DFT (PBE) gives a (11-20)-oriented diyttrium carbide electride surface (d_slab = 9.0 Å) an electron work function of 2.8 eV. When Y2C (R-3m) is measured, the work function is 2.9 eV (polycrystal, photoelectron spectroscopy).
DFT (PBEsol) gives the (100) surface of LaCu2Ge2 (space group I4/mmm) (6.3 Å film) an electron work function of 4.0 eV.
DFT (r2SCAN) predicts that the (010) surface of orthorhombic NiGe (space group Pnma) (3.4 Å film) has an electron work function of 5.0 eV.
WC gives a (001)-oriented Fe2CoPt surface (space group Cmcm) (d_slab = 4.1 Å) an electron work function of 4.8 eV.
DFT (PBE) gives a (100)-oriented WTiO4 surface (space group I-4m2) (d_slab = 5.9 Å) an electron work function of 4.3 eV.
DFT (PBEsol) gives a (010)-oriented In2AlPSb2 surface (space group Imm2) (d_slab = 6.6 Å) an electron work function of 4.7 eV.
DFT (PBE) predicts that the (10-10) surface of Mn3Ir (space group P63/mmc) (13.4 Å film) (remark: doubtful) has an electron work function of 4.8 eV.
DFT (LDA) gives a (110)-oriented HfNbC2 surface (space group P4/mmm) (d_slab = 4.5 Å) an electron work function of 3.6 eV.
DFT (PBE) predicts that a (11-20)-oriented delta′-niobium nitride surface (d_slab = 4.5 Å) has an electron work function of 4.0 eV. In experiments on NbN (phase not stated), the work function is 3.92 eV.
DFT (PBEsol) gives a (110) film of FePt (about 8 Å thick, with Ni for the outermost Fe) an electron work function of 5.2 eV.
PW91 gives a (100)-oriented slab of Pt2GeSi (~8 Å thick ({110} of the parent tetragonal lattice)) an electron work function of 5.0 eV.
DFT (PBE) gives a (100)-oriented AgTe2Se surface (space group I4/mmm) (d_slab = 11.7 Å) an electron work function of 5.2 eV.